Zn2SnGeO6 (R3) by revPBE+D3(BJ) (remark: doubtful: it includes the strain energy of another functional's geometry) → ΔH_f -1.50 eV/atom
wurtzite CdO by SevenNet-0 (machine-learned potential) → atomic volume 17.0 Å³ per atom [measured: CdO (Fm-3m): volume 12.94 Å³/atom (diffraction)]
TiNi4Si3 (R3) by RPBE → atomic volume 12.4 Å³ per atom
Cu4Ni3 (C2/m) by DFT (LDA) → largest single-site spin moment (m_max) 0.000 μ_B
Li8SiO6 (P63cm), +4.5% shear strain between [11-20] and [1-100] by HSE06@PBE → calculated direct gap E_g,dir 6.283 eV
VSnS2Se2 (P3m1), +1.6% biaxial strain in the (0001) plane by rev-vdW-DF2 → magnetic moment 0.17 μB/atom
AlInScN3 (P3m1) by DFT-PBEsol → calculated direct gap E_g,dir 2.199 eV
SrBaF2Cl2 (Imma) by DFT-PBE → longest Ba bond length in the first coordination shell 2.677 Å
MnP2F12 (I-42d) by DFT-r2SCAN → magnetic moment 0.33 μB/atom
ordered Ga0.5Al0.5Sb (P2/m) by DFT-PBEsol → Θ_D (elastic) 251.1 K
MnCdSSe (R3m) by PBE+rVV10L → magnetic moment 0.00 μB/atom
TiGePTe2, sheet, -2% biaxial strain in its plane by PBEsol+SOC → calculated E_gap 0.00 eV
NbVSe4, freestanding sheet, fixed VNbS4 cell by DFT-PBEsol → average DOS within approximately ±0.2 eV of the Fermi level 1.046 states/eV per atom
Pt3Fe3TaSc (P-4m2) by PET-OMat-S (machine-learned potential) (remark: without LO-TO splitting) → highest Γ-point phonon frequency 246 1/cm
2H-ZnS by r²SCAN+D3(BJ)-ATM → lowest Γ-point phonon frequency excluding acoustic modes (imaginary reported as negative) 71.04 1/cm, mean high-frequency relative permittivity 5.384, polarization-averaged long-wavelength refractive index 2.320, double refraction (n_e − n_o) 0.024 [measured: ZnS (phase not stated): electronic permittivity 5.2, refractive index 2.4 (approximate); ZnS (wurtzite, P63mc): size of the birefringence 0.02]
Zr5C2N3 (C2/m), +0.75% uniaxial strain parallel to [100] by r²SCAN+rVV10 → average DOS within approximately ±0.2 eV of the Fermi level 0.268 states/eV per atom